Computed values

1. monoclinic HgSbAs in #12: rev-vdW-DF2 ΔHf 0.11 eV atom⁻¹
2. trigonal Fe6SiN2 in #162, at p = 15 GPa: DFT-PBEsol magnetization M 0.86 μB per atom
3. monoclinic tantala (Ta2O5) in #12, ε_biax = -1.5% in the (010) plane: DFT-PBEsol CBM effective mass 0.68 m₀
4. orthorhombic NiTaB in #63, at p = 4 GPa: DFT (r2SCAN) mean atomic volume 10.8 Å3/atom
5. monoclinic Al4Cu2MoNb in #5: hybrid DFT (HSE06) (remark: doubtful: it includes the strain energy of another functional's geometry) relative energy E_rel (reference: P-4m2 ordering) -5.246 meV per atom
6. cubic Ni4RuTa in #216: DFT (r2SCAN) mean atomic volume 12.0 Å3/atom
7. CsNaPdSe2 in Imm2: hybrid DFT (HSE06) CBM effective mass 0.58 m₀
8. monoclinic W4Nb2TaNi in #12, ε_biax = -3% in the (001) plane: rVV10 N(E) within ~0.2 eV of EF 0.770 states/eV per atom
9. orthorhombic AlInPSb in #26: DFT-PBEsol mean atomic volume 26.8 Å3/atom
10. tetragonal AgLaF4 in #123: PBEsol+U+D3(BJ) mean atomic volume 15.3 Å3/atom
11. MgGa2Se2S2 in C2, on the lattice of MgAl2Se2S2: DFT (LDA) theoretical minimum direct band gap 1.553 eV
12. monoclinic W2N3Br3 in #6, using the W2N3I3 cell parameters: hybrid DFT (HSE06) theoretical energy gap 0.00 eV
13. rhombohedral BeNaKGeCl6 in #146: hybrid DFT (HSE06) theoretical minimum direct band gap 5.394 eV
14. orthorhombic Cd3BaO4 in #65: r2SCAN+rVV10 N(E) within ~0.2 eV of EF 0.084 states/eV per atom
15. rhombohedral strontium manganite (SrMnO3) in #167: DFT (r2SCAN) (remark: not the ground state) magnetization M 0.60 μB per atom
16. Ca6Mg2N in Fm-3m: DFT (r2SCAN) mean atomic volume 30.6 Å3/atom
17. orthorhombic thallium lead iodide (TlPbI3) in #63, ε_biax = +3.6% in the (001) plane: DFT (r2SCAN) mean atomic volume 44.2 Å3/atom; vs expt.: unstrained TlPbI3 (Cmcm): volume 40.81 Å³/atom (diffraction)
18. tetragonal GaMg2O4 in #139: DFT-PBEsol ΔHf -1.82 eV atom⁻¹
19. cubic PtGaAlTl6O8 in #216: DFT (r2SCAN) crystal density 10.02 g cm⁻³, mean nearest-neighbor separation 2.071 Å, lattice parameter a 10.29 Å, average Tl-site bond length (5 nearest neighbors) 2.419 Å
20. Li2MgSnSe4 in I-4: DFT (r2SCAN) ΔHf -1.11 eV atom⁻¹
21. rhombohedral Ga3Ra2BaSi3H3 in #146: DFT-PBEsol lowest ω_opt(Γ) (< 0 if imaginary) 64.44 cm^-1
22. monoclinic Ni4PtPd2Fe in #6: BEEF-vdW magnetization M 0.82 μB per atom
23. tetragonal Ni4PtPd2Co in #123: SevenNet-l3i5 (machine-learned potential) K0 205 GPa
24. orthorhombic TaSn2FeO8 in #71: DFT (r2SCAN) (remark: not the ground state) maximum site-projected spin moment 4.071 μB
25. cubic TiSnCl6 in #225: SevenNet-0 (machine-learned potential) Hill-averaged shear modulus GH 9.65 GPa, E_VRH 26.00 GPa, C11 63.31 GPa, C12 11.04 GPa, C44 4.20 GPa, polycrystalline Poisson's ratio ν (Hill average) 0.348
26. rhombohedral MoTa2TiO6 in #146: DFT-PBEsol ΔHf -2.31 eV atom⁻¹
27. orthorhombic NiCoSrP2 in #22, I-4m2 configuration: DFT-PBEsol mean atomic volume 16.1 Å3/atom
28. tetragonal Pt7ZrCa2P3 in #119: SevenNet-l3i5 (machine-learned potential) (remark: without LO-TO splitting) maximum zone-center phonon frequency (no LO-TO splitting) 353 cm^-1
29. tetragonal PdZn6Co in #123, at p = 15 GPa: DFT (r2SCAN) mean atomic volume 12.1 Å3/atom
30. CrPt5 in Pm, +2.4% uniaxial strain along [010]: hybrid DFT (HSE06) magnetization M 0.00 μB per atom
31. trigonal Zr2HfSe6 in #163: rev-vdW-DF2 relative energy taking the P-31m atomic ordering with 67% unlike-species pairs as zero -0.018 meV per atom
32. CaAgPb2 in P4/nmm: PET-MAD-S 1.6 (machine-learned potential) (remark: without LO-TO splitting) maximum zone-center phonon frequency (no LO-TO splitting) 164 cm^-1